First-principles data

formula & symmetry & case & theory & cell volume per atom [Å^3/atom] & experimental value \\
\hline
Y$_{5}$Si$_{4}$ & Pnma & - & DFT-r2SCAN & 23.4 & - \\
hcp Y & P63/mmc & no spin & r2SCAN+rVV10 & 33.0 & Y (P63/mmc): volume = 33.18 Å³/atom (diffraction) \\
CuMg$_{15}$Si$_{8}$O$_{32}$ & C2/m & - & r2SCAN0 & 9.2 & - \\
RuPt$_{3}$ & P4/nmm & - & DFT-r2SCAN & 14.8 & - \\
rhombohedral bismuth ferrite & - & - & r2SCAN+U & 12.5 & volume = 12.36 Å³/atom (296 K, diffraction) \\
InSb2Te4 & R-3m & - & r2SCAN+rVV10 & 31.9 & - \\
BaSn$_{2}$P$_{2}$ & R-3m & - & r2SCAN+rVV10 & 27.4 & - \\
2H-WS2 & P63/mmc & - & r2SCAN+D4 & 18.2 & volume = 17.68 Å³/atom (diffraction) \\
Na$_{2}$CdF$_{4}$ & Pbam & - & r2SCAN+rVV10 & 13.2 & - \\
Ti$_{18}$C$_{15}$N & C2/m & - & DFT-r2SCAN & 10.7 & - \\
Ba$_{2}$MnRuO$_{6}$ & R-3m & - & DFT-HSE06 & 13.3 & - \\
La$_{2}$Sn$_{3}$ & P-1 & - & DFT-r2SCAN & 30.3 & - \\
AcNiSn & P2$_{1}$/c & - & DFT-r2SCAN & 25.6 & - \\
sodium iron double molybdate & C2/c & - & r2SCAN+U & 14.8 & - \\
ZrGeTe & P4/nmm & - & r2SCAN+D4 & 23.2 & volume = 21.42 Å³/atom (diffraction) \\
Mg$_{2}$NiIrO$_{6}$ & P2$_{1}$/c & - & DFT-r2SCAN & 9.8 & - \\
Li$_{2}$WF$_{6}$ & P-31m & - & r2SCAN+U & 10.7 & - \\
Cd4SeS3 & P-43m & - & DFT-r2SCAN & 26.2 & - \\
Nb$_{2}$Al$_{3}$ & I4/mmm & - & DFT-r2SCAN & 16.6 & - \\
AgZnGaTe$_{3}$ & Cc & - & r2SCAN+rVV10 & 29.5 & - \\
TcCo$_{5}$Al$_{2}$ & I4/mmm & - & DFT-r2SCAN & 11.8 & - \\
Mg$_{8}$PdPt$_{2}$ & Immm & - & DFT-r2SCAN & 18.1 & - \\
CdGa$_{2}$GeN$_{4}$ & I-42m & - & DFT-r2SCAN & 12.2 & - \\
MgRuO4 & P21/c & - & DFT-r2SCAN & 10.7 & - \\
MnZr27Te26 & P-6m2 & - & DFT-r2SCAN & 24.2 & - \\
Ni$_{13}$Ga$_{3}$Ge$_{6}$ & P3$_{1}$21 & - & DFT-r2SCAN & 12.0 & - \\
rock-salt calcium sulfide & Fm-3m & - & DFT-r2SCAN & 23.1 & volume = 23.03 Å³/atom (diffraction) \\
MgZnO$_{2}$ & P3m1 & - & r2SCAN+rVV10 & 11.7 & - \\
HfAgGa2 & P4/mmm & - & DFT-r2SCAN & 17.2 & - \\
Au$_{3}$Ga(NO$_{2}$)$_{4}$(NO$_{3}$)$_{16}$ & P-1 & - & HSE06+D3 & 13.1 & - \\
ZrNi$_{5}$Zn$_{7}$ & Imm2 & - & DFT-r2SCAN & 13.1 & - \\
BaMgO$_{2}$ & P4/mmm & - & DFT-r2SCAN & 16.7 & - \\